compound; symmetry; case; functional; remark; result; experiment
chalcopyrite copper gallium telluride; -; temperature: 300; HSE; -; κL,c (300 K, BTE, HSE06) 10.28 W/(m K); thermal conductivity 8 W/(m K) (polycrystal, 295 K, laser flash with Dulong-Petit heat capacity)
EuIrSi3; I4mm; -; r²SCAN; -; heat of formation -0.77 eV per atom; -
Pt2S3 (platinum sesquisulfide); R-3m; -; r²SCAN+D4; -; computed energy gap 0.00 eV; -
La2ZnTiO6 (lanthanum zinc titanate); P21/c; -; HSE; -; "frequency of the highest optical mode at Γ calculated with the HSE06 hybrid functional, neglecting LO–TO splitting 712 cm^-1; HSE06 IIR of the most intense line 1771 km/mol per formula unit; volume-normalized sum of all IR mode intensities calculated with HSE06 93.99 km/mol per Å³; relative contribution of the most intense peak to the total infrared intensity at the HSE06 level 15 %; HSE06 frequency of the most intense IR mode 189 cm^-1"; -
chalcopyrite BeSnAs2; I-42d; -; r²SCANh; without LO-TO splitting; highest phonon wavenumber at q = 0 (without LO–TO splitting) 522 cm^-1; -
Ba2CdGa7; P-4m2; -; r²SCAN; -; V/N 23.0 Å³ per atom; -
SbTeSe3; P21/m; (110) surface; r²SCAN+rVV10; perhaps lowered by a distortion; E_surf 0.16 J/m^2; -
HgGaSbTe; R3m; -; r²SCAN; -; "density 6.76 g/cm3; energy relative to competing phases 12 meV per atom; cohesive energy (E_coh) 2.24 eV per atom; density of states at the Fermi level 0.00 per eV per atom"; -
Rh3P2; P-4m2; -; r²SCAN+rVV10; -; computed energy gap 0.00 eV; -
Sc3GaS; Cmcm; -; r²SCAN; -; heat of formation -1.17 eV per atom; -
Pt8Ga; I4/mmm; -; r²SCAN; -; "density 19.90 g/cm3; energy relative to competing phases 8 meV per atom; cohesive energy (E_coh) 5.57 eV per atom; density of states at the Fermi level 1.00 per eV per atom"; -
Pt7CdSb2; I4/mmm; -; linear response in r²SCAN; -; λep (r2SCAN) 0.29; -
PbSb2Te4; R-3m; -; HSE06+D3; -; magnetic moment per atom 0.00 Bohr magnetons per atom; -
TiVCu; P4/nmm; -; r²SCAN; -; V/N 14.0 Å³ per atom; -
TlV3O9; C2/c; -; DD-r²SCANH with spin-orbit coupling; -; smallest vertical gap relative to the band gap Eg, both from DD-r2SCANH 0.00 eV; -
LiNi2O4; Imma; -; r²SCAN+U; -; computed Eg^dir 0.85 eV; -
CaBeSi2As4; I-4; -; perturbation theory (r²SCAN); -; ε∞ used in AMSET 9.8; -
Ag2CrO4 (silver chromate); Pnma; -; r²SCAN+rVV10; -; bulk modulus B 74 GPa; bulk modulus 52 GPa (powder, 295 K, X-ray diffraction in a diamond-anvil cell to 3.5 GPa)
ordered CdSe0.8S0.2; I-4; -; r²SCAN; -; V/N 28.1 Å³ per atom; -
TiVO3; R3c; -; r²SCAN+U with the gap of HSE06, with independent particles; -; "film k at 248 nm 0.40; film refractive index at 248 nm 2.67"; -
CuCdAlTe3(310) surface; C2221; -; r²SCAN; -; E_surf 0.35 J/m^2; -
V6MnGe; Pm-3; -; r²SCAN; -; bulk modulus B 166 GPa; -
Cd3GaO4; I-42m; -; r²SCAN; -; computed energy gap 0.00 eV; -
Na2AuP; Cmcm; -; HSE; -; computed energy gap 0.76 eV; -
δ′-dititanium nitride; I41/amd; -; r²SCAN; -; "energy width of the hyperbolic regime 0.00 eV; C* value in CIELAB colour space 1; CIE L* 78; color coordinate a* 0.00; b* 1; lowest principal plasma energy 2.72 eV"; -
CaAg2Zn3(10-10) surface; P6/mmm; -; r²SCAN; -; E_surf 0.94 J/m^2; -
Sc4HfN4; R-3m; -; r²SCAN; -; heat of formation -1.91 eV per atom; -
CuTaS3; Pnma; -; HSE; -; computed energy gap 1.15 eV; band gap 1.24 eV (photoluminescence)
TaRuSb; F-43m; -; r²SCAN; -; LTC in the direction of easiest heat flow at 300 K from the phonon Boltzmann equation at the r2SCAN level 22.43 W/(m K); -
Ti2GeH(312) surface; I4/mcm; -; r²SCAN; -; E_surf 1.94 J/m^2; -
NdBiO2Cl2(001) surface; P4mm; -; r²SCAN; may be polar; E_surf 0.41 J/m^2; -
ZrSnTe4; Cmc21; -; r²SCAN; -; magnetic moment per atom 0.00 Bohr magnetons per atom; -